crystal  space group  case  lab value  functional  remark  result
rhombohedral Ba$_{2}$SeTe  R$\bar{3}$m, rhombohedral  -  -  DFT (r2SCAN)  -  G$_{VRH}$ 20.18 GPa; E$_{VRH}$ 50.67 GPa; elastic stiffness constant C$_{11}$ 59.91 GPa; elastic stiffness constant C$_{12}$ 19.13 GPa; elastic stiffness constant C$_{13}$ 25.04 GPa
tetragonal Mn$_{3}$Pt$_{2}$  P4/mmm, tetragonal  uniaxial [100] strain of -2%  -  PBEsol+SOC  not the ground state; doubtful  electronic DOS in a window of about ±0.2 eV centered on the Fermi energy 0.932 states/eV per atom; maximum local spin moment 3.577 μ_B; maximum magnitude of the site-projected orbital moment 0.028 μ_B
trigonal CaLa  P$\bar{3}$m1, trigonal  -  -  LDA (VWN)  -  electronic DOS in a window of about ±0.2 eV centered on the Fermi energy 1.634 states/eV per atom; average v$_{F}$ 2.156 10⁵ m/s
tetragonal CuAgCdSnS$_{4}$  I$\bar{4}$, tetragonal  -  -  vdW-DF-cx  -  G$_{VRH}$ 15.86 GPa; E$_{VRH}$ 44.20 GPa; highest Γ-point phonon frequency of the simulation cell 324.5 cm⁻¹; excess enthalpy over a mechanical mixture of I$\bar{4}$2m Cu$_{2}$CdSnS$_{4}$ and I$\bar{4}$2m Ag$_{2}$CdSnS$_{4}$ -2.082 meV atom⁻¹; Poisson's ratio ν$_{H}$ in the Hill approximation 0.393; longitudinal acoustic velocity (polycrystalline average) 4.304 km/s
In3GaP3As  R3m  -  -  hybrid DFT (HSE06)  -  calculated lowest direct bandgap 0.838 eV
rhombohedral Ga$_{3}$Al$_{2}$P$_{3}$As$_{2}$  R3m, rhombohedral  -  -  MGGAC  -  harmonic mean of the directional hole effective masses 0.315 m₀
rhombohedral In$_{3}$Al$_{2}$N$_{2}$P$_{3}$  R3m, rhombohedral  +2.4% strain along [1$\bar{1}$00], no Poisson relaxation  -  hybrid DFT (HSE06)  -  calculated band gap 0.00 eV
monoclinic KNa$_{2}$Au$_{3}$C$_{6}$  C2/m, monoclinic  -  -  WC  doubtful: it includes the strain energy of another functional's geometry  formation energy per atom 0.32 eV atom⁻¹
GeSnS2  Amm2  -  -  DFT (r2SCAN)  -  CBM effective mass 0.20 m₀
monoclinic LiVF$_{6}$  C2/m, monoclinic  uniaxial [001] strain of +2.4%  -  hybrid DFT (HSE06)  -  calculated lowest direct bandgap 4.954 eV
Mg2Zn2SSe3  P3m1  +1% uniaxial strain along [11-20]  -  DFT (PBEsol)  without LO-TO splitting  maximum zone-center phonon frequency (no LO-TO splitting) 365 cm⁻¹
rhombohedral Na$_{2}$Li$_{2}$CaP$_{2}$  R$\bar{3}$m, rhombohedral  uniaxial [1$\bar{1}$00] strain of -2.4%  -  DFT (LDA)  -  strain energy E$_{s}$ 3.117 meV atom⁻¹; uniaxial normal stress (compression negative) -2.279 GPa
CrB-type NiB  -  +2.25% shear, axes [100] and [010]  unstrained NiB (Cmcm): band gap = 0 eV (metallic, no gap)  rSCAN  -  calculated band gap 0.00 eV
rhombohedral Ga$_{6}$Si$_{5}$  R$\bar{3}$c, rhombohedral  with the lattice vectors of Al$_{6}$Si$_{5}$  -  DFT (PBEsol)  -  lowest ω$_{opt}$(Γ) (< 0 if imaginary) 43.93 cm⁻¹
tetragonal YScO$_{2}$H$_{2}$  P$\bar{4}$m2, tetragonal  -  -  hybrid DFT (HSE06)  doubtful: it includes the strain energy of another functional's geometry  formation energy per atom -2.35 eV atom⁻¹
monoclinic Cs$_{2}$SrMg$_{2}$S$_{4}$  C2/m, monoclinic  +1.6% (001) biaxial strain, out-of-plane dimension fixed  -  hybrid DFT (HSE06)  without LO-TO splitting  maximum zone-center phonon frequency (no LO-TO splitting) 381 cm⁻¹
Sr3CaO4  Pm-3m  -  -  WC  doubtful: it includes the strain energy of another functional's geometry  excess enthalpy over a mechanical mixture of Fm$\bar{3}$m SrO and Fm$\bar{3}$m CaO 34.57 meV atom⁻¹
CaO3  Aea2  -  -  AFQMC  -  cohesive energy of the solid 4.053 eV atom⁻¹
rhombohedral Mg$_{2}$Zn$_{3}$S$_{3}$Se$_{2}$  R3m, rhombohedral  with the lattice vectors of Cd$_{2}$Zn$_{3}$S$_{3}$Se$_{2}$  -  hybrid DFT (HSE06)  -  calculated lowest direct bandgap 2.553 eV
tetragonal GaB$_{4}$As$_{4}$Sb  I$\bar{4}$, tetragonal  -  -  MS-B86bl  -  harmonic mean of the directional hole effective masses 0.281 m₀
rhombohedral B$_{2}$NSb  R3m, rhombohedral  -  -  PET-OMAD-S (machine-learned potential)  -  lowest ω$_{opt}$(Γ) (< 0 if imaginary) 90.13 cm⁻¹
orthorhombic HfTa$_{2}$NbC$_{4}$  Pmmm, orthorhombic  -  -  PET-OMAD-S (machine-learned potential)  -  volume per atom 11.2 Å³/atom
tetragonal Ba$_{2}$LiCu  P4/mmm, tetragonal  -  -  r2SCAN+D3(BJ)  -  formation energy per atom 0.08 eV atom⁻¹
PbSiO4  C2221  -  -  DFT (r2SCAN)  -  density 5.607 g/cc; mean nearest-neighbour distance 1.709 angstrom; length of lattice vector b 7.301 angstrom; cell length c 7.854 angstrom; average Pb-site bond length (4 nearest neighbors) 2.074 angstrom
trigonal Ga$_{3}$BN$_{3}$As  P3m1, trigonal  -  -  MACE-MPA-0 (machine-learned potential)  doubtful: the cell is unstable against strain in DFT  elastic stiffness constant C$_{44}$ 10.84 GPa; Poisson's ratio ν$_{H}$ in the Hill approximation 0.356; longitudinal acoustic velocity (polycrystalline average) 4.666 km/s; aggregate shear-wave velocity V$_{S}$ 2.208 km/s; Debye temperature Θ$_{D}$ from the average sound velocity 312.4 K
tetragonal ZnZrBi  P4/nmm, tetragonal  -  -  r2SCAN+SOC  -  electronic DOS in a window of about ±0.4 eV centered on the Fermi energy 0.460 states/eV per atom
orthorhombic CsIO$_{3}$  Pmn2$_{1}$, orthorhombic  -  CsIO3 (R3m): volume = 20.37 Å³/atom (296 K, diffraction)  MACE-MPA-0 (machine-learned potential)  -  volume per atom 22.1 Å³/atom
rhombohedral InGa$_{2}$AlO$_{6}$  R$\bar{3}$, rhombohedral  +1.5% (0001) biaxial strain, out-of-plane dimension fixed  -  hybrid DFT (HSE06)  -  calculated band gap 4.07 eV
tetragonal YNi$_{2}$SiP  I4mm, tetragonal  -  -  DFT (r2SCAN)  without LO-TO splitting  maximum zone-center phonon frequency (no LO-TO splitting) 404 cm⁻¹
Ca4N4SeS  C2  -  -  PET-MAD-S 1.6 (machine-learned potential)  -  formation energy per atom -1.27 eV atom⁻¹
TiNiIrAl  F-43m  at 8 GPa  -  SCAN  -  electronic DOS in a window of about ±0.2 eV centered on the Fermi energy 0.612 states/eV per atom; average v$_{F}$ 3.956 10⁵ m/s
monoclinic Ti$_{2}$SSe$_{3}$  Pm, monoclinic  -  -  r2SCAN+D3(BJ)  -  density 4.766 g/cc; mean nearest-neighbour distance 2.477 angstrom; cell length a 5.995 angstrom; length of lattice vector b 3.498 angstrom; cell length c 6.058 angstrom; β angle of the conventional unit cell 90.08 degrees